Computed values

HfCa3Te2Br6 (R-3m, no. 166) by r2SCAN+rVV10 => net spin moment 0.0 μB per atom
PbOs2O6 (P-31m) by r2SCAN meta-GGA => calculated smallest direct band-gap energy Eg,dir 1.05 eV
SnZnCa (P63mc, no. 186) by r2SCAN+rVV10 => net spin moment 0.0 μB per atom
Ag2Nb4O11 (Cm) by r2SCAN meta-GGA => atomic volume 13 A^3/atom [lab value: Ag2Nb4O11 (Cc): volume 12.12 Å³/atom (diffraction)]
GaSi2P (Pmm2, no. 25) by r2SCAN meta-GGA => net spin moment 0.0 μB per atom
FeMnLiF6 (P312, no. 149) by r2SCAN+U => ΔHf -2.9 eV per atom
LiDFP (Pnma, no. 62) by PBE0 => calculated smallest direct band-gap energy Eg,dir 8.52 eV, calculated density 2.48 g/cm^3, formation energy ΔEcp relative to the most competing phases 29 meV atom⁻¹
Ruddlesden–Popper SnCs2I2Cl2 by HSEsol => calculated smallest direct band-gap energy Eg,dir 1.90 eV, calculated energy gap including spin-orbit interaction 1.73 eV, calculated density 4.07 g/cm^3, formation energy ΔEcp relative to the most competing phases -6 meV atom⁻¹ [lab value: optical gap 2.62 eV (powder, diffuse reflectance), optical gap 2.62 eV]